* orthorhombic silicon dioxide (SiO2) (Ima2, no. 46), (100) biaxial strain, ε = +2.25%: MACE-MPA-0 (machine-learned potential) volume per atom 18.9 Å3/atom; vs measured: unstrained SiO2 (P3221): volume = 12.54 Å³/atom (diffraction)
* trigonal InGaSc2N4 (P3m1, no. 156), ordered, space group P3m1, 20% unlike pairs: MACE-MPA-0 (machine-learned potential) volume per atom 14.2 Å3/atom
* MnCoGe (P63/mmc): DFT-LDA volume per atom 11.4 Å3/atom
* orthorhombic GePt3S4 (Pmmm, no. 47): GGA-PBE volume per atom 20.2 Å3/atom